Simulation summary

| crystal | space group | system | method | volume [Å³/atom] | expt. |
|---|---|---|---|---|---|
| Cs2AuGaH6 | Cm | - | PBEsol | 18.7 | - |
| Al3BN2P2 | P-4m2 | - | r2SCAN-L | 12.8 | - |
| Y6C3Se2S | C2/m | at 4.5 GPa | r2SCAN+SOC | 19.1 | - |
| cubic double perovskite Sr2IrNiO6 | - | - | LDA | 11.5 | - |
| cubic CsCdCl3 | Pm-3m | - | LDA | 27.0 | volume = 28.12 Å³/atom (diffraction) |
| Ti2Pt2GeSi | P-4m2 | -2.4% equibiaxial strain in (001) | PBEsol | 16.6 | - |
| Pb2Hg2Se3Te | R3m | - | r²SCAN | 35.8 | - |
| Sn2Si2CGe3 | Cm | - | LDA | 20.5 | - |
| ZrNi5As | P4/mmm | - | PBEsol | 12.9 | - |
| Cd2Hg2Se3Te | Pm | - | Stillinger-Weber (force field) | 29.2 | - |
| AuAg3 | P63/mmc | - | r²SCAN | 17.4 | - |
| In2AlGa3P6 | P1 | - | r²SCAN | 22.0 | - |
| Mg4PbSiO8 | P3m1 | - | r²SCAN | 11.5 | - |
| Al3GaC2O2 | Fmm2 | -1.6% uniaxial strain along [010] | HISS | 11.1 | - |
| Ba2BiTaO6 | R-3 | pressure: 20 GPa | PET-MAD-S 1.6 (machine-learned potential) | 14.0 | - |
| ZrInZn2 | P4/mmm | - | HSE06 | 18.4 | - |
| LaPtAl3 | I4mm | - | LDA | 19.7 | - |
| Cd2Pb2AsP2Sb | C2 | - | r²SCAN | 30.0 | - |
| Cd3Ga2 | P-3m1 | - | LDA | 21.2 | - |
| MgScSe2 | R-3m | - | SCAN | 20.4 | - |
| Co4CuAgAl2 | Cmmm | - | HISS | 13.5 | - |
| Mg2ScNbO6 | Fm-3m | - | BEEF-vdW | 12.8 | - |
| Cu2CdSiSSe3 | Cm | -1.6% axial strain in the [100] direction | PBEsol | 20.9 | - |
| Ba2ScNaO4 | P4/mmm | - | PBEsol | 18.4 | - |
| MgTiZnGa | Pmmm | - | PET-OMat-S (machine-learned potential) | 16.4 | - |
| BaMgPd2Ag2 | P-3m1 | - | r²SCAN | 22.9 | - |
| TiY3N4 | Pm | - | PBEsol | 15.4 | - |
| Sc3ZnAl3Si2 | P-62m | - | PBEsol | 16.8 | - |
| LuRuSn | P4/nmm | - | PET-OMat-S (machine-learned potential) | 22.3 | - |
| Ca2La2Ru | P4/mmm | - | PET-OMAD-S (machine-learned potential) | 34.4 | - |
| MgLaNi2P2 | P-3m1 | -1% biaxial strain in the (11-20) plane | LDA | 15.0 | - |
| Zn2STe | R3m | - | r²SCAN | 23.9 | - |